r2SCAN gives NbCa2O4 [Pbam, no. 55] a DOS effective mass md* of the conduction band of 11 m₀, a conduction band effective density of states Nc at room temperature of 8.6e+20 cm^-3, an energy difference between the first and second conduction bands of 0.00 eV, a hole effective mass of 9.1 m₀, a hole DOS mass mdh of 19 m₀ and a Nv at room temperature of 2.1e+21 cm^-3.

G0W0 from r2SCAN predicts that Cs3Cu2I5 [Pnma] (on the r2SCAN+rVV10 structure) has a calculated minimum direct band gap of 4.61 eV. When it is measured, the optical gap is 4.25 eV (as the lowest-energy peak, at 10 K, by photoluminescence excitation spectroscopy, on a single crystal).